First-principles data

ZnBe2F6 (space group C2/c); r2SCAN; hole effective mass mh* at 2° from [100]: 3.7 m0; effective hole mass parallel to b: 5.4 m0; hole effective mass at 2° from the c* axis: 32 m0
SbF3 (space group Imm2); r²SCAN+rVV10; electron DOS mass mde: 2.0 m0; CB effective density of states at 300 K: 7.2e+19 cm⁻³; energy of the next conduction band above the lowest one: 1.41 eV; effective mass (holes): 3.8 m0; valence-band density-of-states effective mass: 5.4 m0; effective density of states in the valence band at 300 K: 3.2e+20 cm⁻³
NbCoSn (space group F-43m); r2SCAN; single-crystal elastic constant C11: 318 GPa; single-crystal elastic constant C12: 94.9 GPa; single-crystal elastic constant C44: 71.6 GPa
Mn5As (space group C2/m); r2SCAN; worst-axis ρ0λ: 34.1 ×10⁻¹⁶ Ω m²
Ag4Au4Sb (space group I4/mmm); r2SCAN; cell volume per atom: 18.2 Å³ per atom
YNi2Si2 (space group I4/mmm); r2SCAN; cell volume per atom: 14.8 Å³ per atom [lab value: volume = 14.97 Å³/atom (diffraction)]
BaCoP (space group P4/nmm); r²SCAN+rVV10; net magnetization: 0.00 μB per atom
UCuAsN (space group P4/nmm); r2SCAN; absorption cross section per unit volume of a small sphere in water from 400 to 700 nm: 17 μm²/μm³; absorption cross section per unit volume of a small sphere in water from 700 to 1350 nm: 3.8 μm²/μm³
NiRu2IrAl4 (space group R-3m); r2SCAN; unscreened plasma frequency: 4.96 eV; root mean square (RMS) electron velocity on the Fermi surface: 8.51 ×10⁵ m/s; product of electrical resistivity ρ and carrier mean free path λ: 17.5 ×10⁻¹⁶ Ω m²; minimum unscreened plasma frequency: 4.61 eV; maximum Drude plasma frequency: 5.13 eV; best-axis ρλ: 16.4 ×10⁻¹⁶ Ω m²
ZrNb3B4 (space group Pmm2); r2SCAN; L*: 75; CIELAB a*: 2; colour coordinate b*: 2; chroma C*: 3
Sr2RhAs (space group P21/m); r²SCAN+rVV10; mean atoms-in-molecules (AIM) basin volume for Sr: 21.1 Å^3; mean atoms-in-molecules (AIM) basin volume for Rh: 32.3 Å^3; mean atoms-in-molecules (AIM) basin volume for As: 33.1 Å^3
ThGa2 (space group P6/mmm); r2SCAN; thorium 6d density of states at the Fermi energy per eV per thorium atom: 0.20; thorium 5f density of states at the Fermi energy per eV per thorium atom: 0.17; gallium 4s density of states at the Fermi energy per eV per gallium atom: 0.024; gallium 4p density of states at the Fermi energy per eV per gallium atom: 0.057
TaNb14Pd (space group Cmmm); r2SCAN; g(EF): 1.07 per eV per atom
Na2Sr(CO3)2 (space group R-3); r2SCAN; hole effective mass in the ab plane: 5.6 m0; hole mass parallel to the c-axis: 11 m0
DyIr2Si2 (space group I4/mmm); r2SCAN; minimum iridium–silicon bond distance d_min: 2.39 Å; minimum dysprosium–silicon bond distance d_min: 3.11 Å
RbY(SeO3)2 (space group Pnma); r2SCAN; Rb 4p electron count per atom (filled states): 6.0; band center ε_4p − E_VBM of occupied Rb states: -8.62 eV; Y 4d electron count per atom (filled states): 1.2; band center ε_4d − E_VBM of occupied Y states: -3.20 eV; Se 4p electron count per atom (filled states): 2.1; band center ε_4p − E_VBM of occupied Se states: -4.72 eV
beta-Tm2Si2O7; r2SCAN; hole effective mass mh* at 31° from [100]: 1.8 m0; hole effective mass at 31° from the c* axis: 5.9 m0; effective hole mass parallel to b: 6.2 m0
BiNiIn2O6 (space group R3); r²SCAN+U; In 5s electron count per atom (filled states): 0.6; EF-referenced center of mass of the occupied In 5s partial DOS: -5.89 eV; In 5p electron count per atom (filled states): 0.7; EF-referenced center of mass of the occupied In 5p partial DOS: -4.26 eV; O 2p electron count per atom (filled states): 5.0; EF-referenced center of mass of the occupied O 2p partial DOS: -3.37 eV
Y3BiRu4O14 (space group R-3m); r2SCAN; shear modulus of elasticity: 91.7 GPa; E: 239 GPa; Poisson ratio (ν): 0.30; mass density: 6.91 g/cm3; bulk modulus under hydrostatic loading: 201 GPa; universal elastic anisotropy index: 0.01
Ga4SnS7 (space group Pc); r2SCAN; EFG tensor eigenvalue Vzz for Sn: -15.0 ×10²¹ V/m²; EFG asymmetry parameter η at the Sn site: 0.52
MoPd (space group Pmma); r2SCAN; L*: 82; CIELAB a*: 0.00; colour coordinate b*: 1; chroma C*: 1
SrLa2P2N6 (space group P-1); r²SCAN shifted to the HSE06 gap; n at 589 nm along the indicatrix axis 58° from the crystallographic c axis: 2.28; n (λ = 589 nm, E at 16° to b): 2.41; n(589 nm) at 30° from the a axis: 2.44
KTbCu2F8 (space group I422); r2SCAN; formation energy per atom: -2.94 eV per atom
HgBeS2 (space group Cm); r2SCAN; convex hull distance ΔE_hull: 78 meV atom⁻¹; atomization energy per atom: 3.20 eV per atom; mass density: 5.88 g/cm3; spin-orbit-corrected formation energy per atom: -0.662 eV per atom